When β-magnesium dichloride in P-3m1 is calculated with PBE+D4, the static permittivity is 5.

We ran PET-OMat-S (machine-learned potential) on K5AgSe3 in P-62m (+1.5% biaxial strain in the (0001) plane, other dimensions held) and found that its energy relative to the unstrained cell is 2.381 meV/atom and its mean in-plane stress, positive in tension is 0.616 GPa.

As measured, HfN (Fm-3m) has a volume of 11.53 Å³/atom (diffraction). We ran DFT (PBE) on HfN in P63/mmc (started as P63/mmc) and found that its volume is 12 Å³/atom.

We ran PET-OMat-S (machine-learned potential) on Ba₂SiN₂Cl₂ in C2/m (at 2 GPa) and found that its volume is 26 Å³/atom.

When TaNbC2 in P4/mmm (+0.75% uniaxial strain along [110]) is calculated with r2SCAN meta-GGA (remark: without LO-TO splitting), the top optical phonon is 604 cm-1.

In the lab, SiC (phase not stated) shows an electron mass of 0.6 m_e. We ran GFN1-xTB (tight binding) on 39R-silicon carbide and found that its mean electron mass is 0.66 m_e.

As measured, Fe (γ (fcc)) has an ordered moment of 0.7 μB (for Fe, precipitates in fcc copper, 1.5-4.6 K, neutron diffraction). When iron (Fe) in Fm-3m (spins ferromagnetic) is calculated with DFT (PBE) (remark: doubtful), the largest spin moment on one atom is 1.105 μB.

We ran DFT (PBEsol) on lithium orthothiophosphate (Li₃PS₄) in I-42m and found that its calculated band gap is 2.8 eV.

When SnHgSTe in Pmm2 is calculated with DFT-LDA, the density of states within about 0.2 eV of the Fermi level is 0.175 states/eV per atom, the mean Fermi velocity is 5.514 10⁵ m/s, the shear modulus (Hill average) is 13.48 GPa, the Young's modulus (Hill average) is 36.25 GPa, the Poisson's ratio (Hill average) is 0.345 and the longitudinal speed of sound in a polycrystal is 2.751 km/s.

When BaWP2O8 in C2/m is calculated with DFT (PBEsol), the volume is 14 Å³/atom.

As measured, Si3N4 (Fd-3m) has a band gap of 4.8 eV (cubic spinel, powder, soft X-ray absorption and emission spectroscopy). We ran DFT (PBE) on γ-Si3N4 in Fd-3m and found that its calculated smallest direct gap is 3.443 eV.

When In₂B₄N₅As in Cm is calculated with r²SCAN+rVV10, the density is 4.003 g/cm³, the mean distance to the nearest neighbour is 1.615 Å, the lattice constant a is 15.23 Å, the lattice constant b is 2.600 Å, the lattice constant c is 9.874 Å and the β of the conventional cell is 117.5 °.